Simulation summary

cubic SnSrO<sub>3</sub> (No. 221) was studied in AM05 (remark: doubtful), where its harmonic mean of the directional hole effective masses equals 0.979 m_e. Within LDA, AlIn<sub>3</sub>P<sub>2</sub>N<sub>2</sub> (No. 8) (remark: doubtful: it includes the strain energy of another functional's geometry) is found to have a ΔE<sub>f</sub> of -0.27 eV atom⁻¹. Within MS2, Sc2FeO3S (P-6m2) (spins ferromagnetic) is found to have a net magnetization of 0.57 μB/atom. Within EAM (force field), WTa (No. 166) is found to have a configurational energy (Cmmm ordering taken as zero) of 6.940 meV/atom. MoWN<sub>2</sub>Br<sub>2</sub> (No. 187) (under 20 GPa) was studied in PBE+D3(BJ), where its D(E) averaged from about 0.2 eV below to about 0.2 eV above E<sub>F</sub> equals 0.526 states/eV per atom. Within PET-OMat-S+D3(BJ) (machine-learned potential), CdI2-type HfSe<sub>2</sub> (+1.5% [11-20]/[0001] shear strain) (remark: without LO-TO splitting) is found to have a highest Γ-point phonon frequency of 220 cm^-1. Within PET-MAD-S 1.6 (machine-learned potential), AgLi<sub>3</sub>B<sub>4</sub>C<sub>4</sub> (No. 10) is found to have an arithmetic mean of the Voigt and Reuss shear moduli of 64.95 GPa, an E<sub>Hill</sub> of 170.2 GPa, a Voigt-Reuss-Hill Poisson ratio ν<sub>VRH</sub> of 0.310, an isotropic aggregate V<sub>P</sub> of 8.045 km/s, a transverse wave speed c<sub>T</sub> in a polycrystalline solid of 4.222 km/s and a Debye temperature derived from elastic moduli of 692.8 K. Within PBE, ZrHf<sub>2</sub>Y (No. 25) (uniaxially strained by +1.2% along [001]) is found to have a V/N of 24.7 Å³/atom. Within GLLB-SC, ordered SnS<sub>0.5</sub>Se<sub>0.5</sub> (No. 31) (biaxially strained by +1% in the (010) plane) is found to have a computed minimum vertical band gap of 1.518 eV. Within PET-MAD-S 1.6 (machine-learned potential), a sheet of TaMoSe4 (+3% uniaxial strain in its plane, at right angles to a shortest lattice vector, other dimensions held) (remark: without LO-TO splitting) is found to have a highest Γ-point phonon frequency of 310 cm^-1. Within PBEsol, γ-Ge<sub>3</sub>N<sub>4</sub> is found to have a m<sub>e</sub>* of 0.40 m_e. Within r²SCAN, Ni<sub>3</sub>Co<sub>3</sub>Mg<sub>2</sub>C<sub>2</sub> (No. 99) is found to have a ΔE<sub>f</sub> of -0.05 eV atom⁻¹. Within PET-OMat-S (machine-learned potential), TaSi<sub>2</sub>C<sub>3</sub> (No. 156) (biaxially strained by -0.5% in the (0001) plane) is found to have a strain energy E<sub>s</sub> of 0.790 meV/atom and an average of the two in-plane principal stresses (tension taken as positive) of -2.226 GPa. Within CHGNet 0.3.0 (machine-learned potential), WIn<sub>6</sub>O<sub>12</sub> (No. 148) (uniaxially strained by -1% along [11-20]) is found to have a V/N of 12.8 Å³/atom. As measured, unstrained WIn6O12 (R-3) has a volume of 12.19 Å³/atom (diffraction). Within r²SCAN, BP (P-6m2) (remark: doubtful: it includes the strain energy of another functional's geometry) is found to have a total energy per atom referenced to the zinc-blende (B3) structure of 1458 meV/atom. Within MACE-MPA-0 (machine-learned potential), half-Heusler BiNiY is found to have an arithmetic mean of the Voigt and Reuss shear moduli of 51.53 GPa, an E<sub>Hill</sub> of 131.4 GPa, a second-order elastic constant C<sub>11</sub> of 175.7 GPa, a second-order elastic constant C<sub>12</sub> of 58.47 GPa, a second-order elastic constant C<sub>44</sub> of 47.27 GPa and a Voigt-Reuss-Hill Poisson ratio ν<sub>VRH</sub> of 0.275. Within r²SCAN, SnCs<sub>2</sub>Br<sub>3</sub>I<sub>3</sub> (No. 160) (under biaxial strain of +2% in the (11-20) plane, other dimensions fixed) (remark: doubtful) is found to have a harmonic mean of the directional hole effective masses of 0.881 m_e. rock-salt TiN (No. 225) was studied in r²SCAN, where its second-order elastic constant C<sub>44</sub> equals 178.7 GPa, its Voigt-Reuss-Hill Poisson ratio ν<sub>VRH</sub> equals 0.224, its isotropic aggregate V<sub>P</sub> equals 10.22 km/s, its transverse wave speed c<sub>T</sub> in a polycrystalline solid equals 6.097 km/s and its Debye temperature derived from elastic moduli equals 947.7 K. In the lab, it shows a C44 of 163 GPa (cubic), a Poisson's ratio of 0.25, a longitudinal speed of sound of 9.4 km/s (Brillouin scattering), a transverse speed of sound of 5.72 km/s (Brillouin scattering) and a Debye temperature of 636 K (rock-salt (B1)). ordered In<sub>0.5</sub>Al<sub>0.5</sub>P (No. 115) (uniaxially strained by -1% along [001]) was studied in PBEsol, where its strain energy E<sub>s</sub> equals 0.506 meV/atom and its σ<sub>uniaxial</sub> (tensile > 0) equals -0.645 GPa. Within SevenNet-l3i5 (machine-learned potential), Ga<sub>3</sub>AlCu<sub>4</sub>O<sub>8</sub> (No. 164) is found to have a V/N of 11.1 Å³/atom. Within LDA, Ge<sub>5</sub>C<sub>3</sub> (No. 215) (uniaxially strained by +2% along [001]) is found to have a lowest optical-branch frequency at the BZ center (negative for an imaginary mode) of 150.5 cm^-1. Sn<sub>2</sub>ZnCdO<sub>6</sub> (No. 146) (under biaxial strain of -2.25% in the (10-10) plane, other dimensions fixed) was studied in PBE (remark: doubtful), where its harmonic mean of the directional hole effective masses equals 2.748 m_e. Within LDA, La<sub>2</sub>MgGe<sub>2</sub> (No. 127) (uniaxially strained by -2% along [110]) is found to have a D(E) averaged from about 0.2 eV below to about 0.2 eV above E<sub>F</sub> of 0.400 states/eV per atom. Ni<sub>2</sub>Mn<sub>3</sub>Si (No. 227) (biaxially strained by +1.5% in the (001) plane) was studied in PBEsol, where its D(E) averaged from about 0.4 eV below to about 0.4 eV above E<sub>F</sub> equals 0.728 states/eV per atom, its spin polarisation near the Fermi level equals -23.10 %, its largest on-site spin moment equals 3.288 μ_B, its strain energy E<sub>s</sub> equals 4.816 meV/atom and its average of the two in-plane principal stresses (tension taken as positive) equals 4.387 GPa. FeHgBa<sub>2</sub>S<sub>4</sub> (No. 123) (biaxially strained by -0.5% in the (110) plane) was studied in PBEsol, where its net magnetization equals 0.40 μB/atom. Al<sub>2</sub>GaAs<sub>3</sub> (No. 44) (-3.6% [100] uniaxial strain, lateral dimensions fixed) was studied in LDA, where its computed minimum vertical band gap equals 1.341 eV. Within PBEsol, Zn<sub>2</sub>CdO<sub>3</sub> (No. 146) (under 5 GPa) is found to have a V/N of 12.7 Å³/atom. Within r²SCAN, Pb2ZrTiO6 (P4/mmm) (at 3 GPa) is found to have a harmonic mean of the directional hole effective masses of 0.462 m_e. Within GFN1-xTB (tight binding), 3R-WS2 (R3m) (-1.2% biaxial strain in the (0001) plane) is found to have a V/N of 16.6 Å³/atom. Measurements on unstrained WS2 (R3m) find a volume of 17.74 Å³/atom (diffraction). delafossite CoPdO<sub>2</sub> was studied in optB88-vdW, where its V/N equals 10.6 Å³/atom. Al<sub>3</sub>Ga<sub>4</sub>As<sub>7</sub> (No. 160) (ordered R3m structure with 29% unlike-atom pairs) was studied in PET-MAD-S 1.6+D3(BJ) (machine-learned potential), where its configurational energy relative to the ordered R3m structure containing 14% unlike pairs equals 0.516 meV/atom. Within PBE, Tl<sub>2</sub>MoKF<sub>6</sub> (No. 225) is found to have a net magnetization of 0.30 μB/atom.